DFT results

Calculations on RuCoPt2Al6 (space group P3m1) with r²SCAN yield a mean atomic volume of 15 Å³/atom.
Calculations on monoclinic Mg₃WN₄ (space group C2/m) (+0.5% biaxial strain in the (001) plane) with PBEsol yield an electron band mass of 1.13 m_0.
With r²SCAN, we obtain for Pd2CuAuZn (space group Cmcm) a mean atomic volume of 14 Å³/atom.
Calculations on triclinic C₁₀H₆Te₂ (space group P-1) with r²SCAN+D3(BJ) yield an electron band mass of 1.69 m_0.
With HSE06, we obtain for Ga4P2AsSb (space group P3m1) a computed VBM–CBM gap of 0.3 eV.
With LMBJ, we obtain for tetragonal MgB₂Se₄ (space group I4/m) (on the lattice of MgB2S4) a computed lowest direct band-gap energy E_dir of 1.759 eV.
Calculations on triclinic ordered OsAsTe₀.₅Se₀.₅ (space group P-1) with PET-OMat-S (machine-learned potential) yield a frequency of the lowest Γ-point optical mode (negative values denote imaginary frequencies) of 89.57 cm^-1.
With r²SCAN, we obtain for orthorhombic gallium vanadate (GaVO₄) (space group Cmcm) (+0.75% uniaxial strain along [100]) a mean atomic volume of 12 Å³/atom.
Calculations on orthorhombic TaIr₂Co (space group Ama2) with r²SCAN yield a formation energy of -0.5 eV atom⁻¹.
With r²SCAN, we obtain for orthorhombic scandium oxyorthosilicate (Sc₂SiO₅) (space group Pnma) a volumetric mass density of 3.208 g/cc, an average nearest-neighbor distance of 1.766 Å, a lattice parameter a of 8.269 Å, a b lattice parameter of 6.442 Å, a c of 7.697 Å and an average first-shell bond length around the Sc site of 2.079 Å. Experiment gives Sc2SiO5 (C2/c) a density of 3.49 g/cm³.
Calculations on rhombohedral TlRhSe₂ (space group R-3m) with LDA yield a mean atomic volume of 22 Å³/atom.
With vdW-DF-C09, we obtain for rhombohedral tantalum ditelluride (TaTe₂) (space group R3m) (at 6 GPa) a bulk modulus K of 79 GPa.
With PBEsol, we obtain for monoclinic AlTeS (space group P2₁/c) (+1.5% shear strain between [010] and [001]) a ΔE vs. the undeformed cell of 1.547 meV/atom and a shear stress component of 1.353 GPa.
Calculations on CrFe5Ga2 (space group I4/mmm) with PBEsol yield an electronic density of states near the Fermi level (within about 0.2 eV) of 0.940 states/eV per atom, a near-EF spin polarization of 22.57 %, a G_VRH of 94.24 GPa, a Young's modulus E in the Hill approximation of 247.8 GPa, a C11 of 387.8 GPa and a C12 of 92.23 GPa.
With TM, we obtain for rhombohedral AgInSeTe (space group R3m) (+2.4% biaxial strain in the (0001) plane, other dimensions held) an electronic density of states near the Fermi level (within about 0.2 eV) of 0.265 states/eV per atom, a ΔE vs. the undeformed cell of 11.72 meV/atom and an avg. in-plane stress (+ = tension) of 2.448 GPa.
With LDA, we obtain for a 2D form of ordered W₀.₅Mo₀.₅S₂ an ionization energy of 6.1 eV.
With optB86b-vdW, we obtain for monoclinic CsRuO₃ (space group P2₁/c) (remark: not the ground state; doubtful) a magnetic moment of 0.1 μB/atom.
Calculations on hexagonal TiCo₇ (space group P-6m2) (+0.75% biaxial strain in the (0001) plane) with r²SCAN (remark: doubtful) yield a magnetic moment of 1.2 μB/atom.
With PET-MAD-S 1.6 (machine-learned potential), we obtain for rhombohedral ordered PbSi₁.₅Ge₁.₅C (space group R3m) a mean atomic volume of 20 Å³/atom.
Calculations on orthorhombic CuAg (space group Pmma) (on the lattice of AgAu) with r²SCAN (remark: doubtful) yield a ⟨vF⟩ of 10.64 10⁵ m/s.
Calculations on orthorhombic Hf₇AlC₂N₂ (space group Pmm2) (+3% biaxial strain in the (001) plane, other dimensions held) with HSE06 yield an electronic density of states near the Fermi level (within about 0.4 eV) of 0.356 states/eV per atom.
With HSE06, we obtain for monoclinic molybdenum diphosphide (MoP₂) (space group C2/m) (-1.2% uniaxial strain along [001]) a mean atomic volume of 14 Å³/atom.
Calculations on orthorhombic ordered Si₀.₅Ge₀.₅ (space group Pnnm) with PBEsol yield a transverse sound velocity vt of the polycrystalline aggregate of 3.794 km s⁻¹ and a θD from the mean sound velocity of 449.9 K.
With PBEsol+DMFT, we obtain for Co2Al (space group P63/mmc) (on the lattice of Pd2Al) a computed VBM–CBM gap of 0.0 eV.
Calculations on In4AlN3As2 (space group Cm) with HSE06 yield an electronic density of states near the Fermi level (within about 0.2 eV) of 0.048 states/eV per atom.
With r²SCAN, we obtain for orthorhombic ordered Mg₀.₆Zn₀.₄S₀.₄Te₀.₆ (space group Imm2) an electron band mass of 0.23 m_0.
Calculations on orthorhombic bismuth niobate (BiNbO₄) (space group Cmc2₁) (+2% uniaxial strain along [100], other dimensions held) with PBEsol yield a computed lowest direct band-gap energy E_dir of 2.734 eV. Experiment gives unstrained BiNbO4 (P-1) a band gap of 3.36 eV (powder, diffuse reflectance).
Calculations on monoclinic C₂₀H₈Cl₄N₂ (space group P2₁/c) (at 2 GPa) with rVV10 yield a frequency of the lowest Γ-point optical mode (negative values denote imaginary frequencies) of 32.50 cm^-1.
Calculations on monoclinic HfNiSi₃ (space group P2/m) with SevenNet-l3i5 (machine-learned potential) (remark: without LO-TO splitting) yield a highest optical phonon frequency at Γ of 489 cm^-1.
With PBEsol, we obtain for Nb3Al2 (space group P4/mbm) a mean atomic volume of 17 Å³/atom.
Calculations on hexagonal Ti₂GeN (space group P6₃/mmc) (+4.5% shear strain between [0001] and [1-100]) with r²SCAN yield an average nearest-neighbor distance of 2.216 Å, a min. Ge–1NN distance of 2.639 Å and a longest Ge bond length in the first coordination shell of 3.029 Å.
With PBEsol, we obtain for ScGaN2 (space group P3m1) (at 3 GPa) a harmonic average of the effective mass of holes over crystal directions of 2.274 m_0.